Calculations on NiAgCu2 (I-4m2) with GGA-PBEsol yield a volume per atom of 12.4 Å3/atom.

Calculations on Mo4Se5S3 (#8) with SevenNet-0+D3(BJ) (machine-learned potential) yield a volume per atom of 19.1 Å3/atom.

Calculations on LiNiOS (#160) with PET-OMat-S (machine-learned potential) (remark: doubtful: it relaxed to a cell whose proportions differ from the given one's by over 8%) yield a volume per atom of 11.9 Å3/atom.

With DFT-LDA, we obtain for YAg2 (I4/mmm) a volume per atom of 19.8 Å3/atom.

Calculations on Li2TaNbO6 (#38) with MACE-MPA-0 (machine-learned potential) yield a volume per atom of 14.7 Å3/atom.

With MACE-MPA-0 (machine-learned potential), we obtain for Mg2ZnCd2O5 (#8) a volume per atom of 14.0 Å3/atom.

In the lab, CaSi2 (P-3m1) shows a volume of 22.25 Å³/atom (diffraction). Calculations on EuGe2-type calcium disilicide (#164) with PET-MAD-S 1.6 (machine-learned potential) yield a volume per atom of 21.3 Å3/atom.

Calculations on HfZr7Si8 (#5) with PET-OMat-S (machine-learned potential) yield a volume per atom of 17.6 Å3/atom.

Calculations on TaHgS2 (#166) with GGA-PBEsol yield a volume per atom of 20.7 Å3/atom.

Calculations on In2AsP (#156) with WC yield a volume per atom of 27.1 Å3/atom.

Calculations on IrCu (P4/mmm) with MACE-MPA-0 (machine-learned potential) yield a volume per atom of 13.3 Å3/atom.

With GGA-PBE, we obtain for InGaAl2Se6 (#146) a volume per atom of 22.6 Å3/atom.